Simulation summary

DFT (PBE) predicts that CaSrGe (Pnma, orthorhombic) has a V/N of 31.0 Å³ per atom. In experiments on it, the volume is 30.77 Å³/atom (diffraction).

PW91 predicts that cubic gallium(III) antimonide has a Vickers hardness (empirical model) of 4.389 GPa, a longitudinal acoustic velocity (polycrystalline average) of 3.998 km/s, a transverse sound velocity v_t of the polycrystalline aggregate of 2.335 km/s and a Debye temperature from elastic wave velocities of 248.6 K. Experimentally, it has a hardness of 4.41 GPa (zincblende), a longitudinal speed of sound of 4.26 km/s (298 K), a transverse speed of sound of 2.52 km/s and a Debye temperature of 266 K (zincblende, 300 K).

MACE-MPA-0 (machine-learned potential) predicts that W2CoFeO8 (P2, monoclinic) (+2% biaxial strain parallel to (001)) has a V/N of 12.1 Å³ per atom.

DFT (PBEsol) gives a 2D form of bismuth(III) telluride (Bi2Te3) (isotropic in-plane strain of +2%) a strain energy of 5.036 meV/atom and an average in-plane stress (tensile positive) of 1.323 N/m.

rSCAN predicts that BaReO3 (P63/mmc) (remark: doubtful: it includes the strain energy of another functional's geometry) has a formation enthalpy of -2.08 eV atom⁻¹.

PET-MAD-S 1.6 (machine-learned potential) predicts that In2GaSb3 (I-4m2) (remark: without LO-TO splitting) has a maximum zone-center phonon frequency (no LO-TO splitting) of 203 cm⁻¹.

PET-MAD-S 1.6+D3(BJ) (machine-learned potential) gives H (I4/mmm) (-2.4% uniaxial strain along [001]) a V/N of 13.6 Å³ per atom.

GFN1-xTB (tight binding) predicts that AlInP2 (P3m1, trigonal) (+2% biaxial strain parallel to (11-20)) has a strain energy of 7.440 meV/atom and a mean in-plane stress (negative in compression) of 2.487 GPa.

MS2 gives SnZnAg2H8 (P3m1, trigonal) a calculated band-gap energy of 0.00 eV.

DFT (PBE) predicts that VTa3B4 (Pm, monoclinic) has a mass per unit volume of 12.18 g/cc, an average distance from each atom to its closest neighbor of 2.109 Å, a cell parameter a of 4.601 Å, a unit-cell parameter b of 3.124 Å, a lattice constant c of 6.041 Å and a β angle of the conventional unit cell of 90.60 °.

SevenNet-l3i5 (machine-learned potential) gives PbNiCoMn (F-43m, cubic) a formation enthalpy of 0.14 eV atom⁻¹.

DFT-LDA predicts that AlB5P6 (Amm2, orthorhombic) (3 GPa) has a DOS near E_F (about ±0.4 eV) of 0.096 states/eV per atom.

DFT (PBEsol) gives La5YO9 (Cm) an effective mass of electrons of 1.35 m₀.

DFT-LDA predicts that TaNbN2 (Imm2) (remark: doubtful) has a harmonic average of the effective mass of holes over crystal directions of 0.775 m₀.

DFT (PBEsol) predicts that WRb2Cl6 (Fm-3m, cubic) has a bulk modulus of 15 GPa.

SevenNet-0 (machine-learned potential) predicts that Ti3SrPb2O9 (Amm2, orthorhombic) has a formation enthalpy of -2.62 eV atom⁻¹.

PET-MAD-S 1.6 (machine-learned potential) gives gray antimony (Sb) ([11-20] axis strained uniaxially by +0.5%) a strain energy of 0.128 meV/atom and an applied uniaxial stress (σ > 0 for tension) of 0.253 GPa.

MACE-MPA-0 (machine-learned potential) gives CaPbPt3O8 (R3m) a lowest zone-center optical phonon frequency (negative if imaginary) of 70.04 cm⁻¹.

DFT (PBEsol) predicts that ZnCdGa4O8 (F-43m) (-1.5% biaxial strain in the (001) plane) has a strain energy of 3.011 meV/atom and a mean in-plane stress (negative in compression) of -2.805 GPa.

WC predicts that MoCrO6 (P4/mbm, tetragonal) has a calculated band-gap energy of 0.00 eV.

PBE0@PBE gives potassium wolframate (K2WO4) (C2/m, monoclinic) (+1.6% equibiaxial strain in (001), other strain components zero) a calculated band-gap energy of 6.92 eV.

rev-vdW-DF2 predicts that HfSiCSn (P3m1, trigonal) has a DOS near E_F (about ±0.4 eV) of 0.443 states/eV per atom.

r2SCAN meta-GGA gives Li2HgI4 (I-4) a mass per unit volume of 4.636 g/cc, an average distance from each atom to its closest neighbor of 2.777 Å, a cell parameter a of 6.345 Å and an average distance from the Li site to its 4 nearest neighbors of 2.768 Å.

MACE-MPA-0+D3(BJ) (machine-learned potential) predicts that AlB7N8 (Cmm2, orthorhombic) ([100] axis strained uniaxially by -1.5%) (remark: doubtful: it relaxed to a cell whose proportions differ from the given one's by over 8%) has a strain energy of 3.624 meV/atom and an applied uniaxial stress (σ > 0 for tension) of -7.468 GPa.

rev-vdW-DF2 predicts that tantalum digermanide (TaGe2) (I4/mmm, tetragonal) ([100] axis strained uniaxially by +1%) (remark: without LO-TO splitting) has a maximum zone-center phonon frequency (no LO-TO splitting) of 217 cm⁻¹.

CHGNet 0.3.0 (machine-learned potential) predicts that niobia (Nb2O5) (Pmmn, orthorhombic) ([001] axis strained uniaxially by -2%) has a V/N of 14.4 Å³ per atom. Experiment gives unstrained Nb2O5 (C2/c) a volume of 11.91 Å³/atom (diffraction).

DFT (PBEsol) gives bct elemental tin (I4/mmm, tetragonal) a mass per unit volume of 7.463 g/cc, an average distance from each atom to its closest neighbor of 3.284 Å, a cell parameter a of 3.494 Å, a lattice constant c of 4.326 Å and an average distance from the Sn site to its 12 nearest neighbors of 3.354 Å. In experiments on it, a = 3.182, c = 5.831 Å (diffraction). In experiments on Sn (white tin, I41/amd), the density is 7.29 g/cm³ (288 K).

DFT (PBE) gives PtCs3F5 (P4/mbm, tetragonal) a formation enthalpy of -2.23 eV atom⁻¹.

PET-OMat-S (machine-learned potential) gives Ni2Co4FeMn (P3m1, trigonal) (+1% biaxial strain parallel to (0001)) a strain energy of 2.705 meV/atom and a mean in-plane stress (negative in compression) of 3.845 GPa.

DFT (PBE) predicts that NiFeB (Ima2, orthorhombic) (4 GPa) has a net magnetization of 0.70 μB per atom.

DFT (PBE) predicts that zirconium oxide (ZrO2) (Pca2_1, orthorhombic) (-3.6% biaxial strain parallel to (100)) has a V/N of 11.0 Å³ per atom. Experiment gives unstrained ZrO2 (Pca21) a volume of 11.28 Å³/atom (diffraction).

DFT-LDA gives MnSnCl6 (R3) (+3% biaxial strain in the (0001) plane) a max. atomic spin moment m_s of 4.726 μ_B.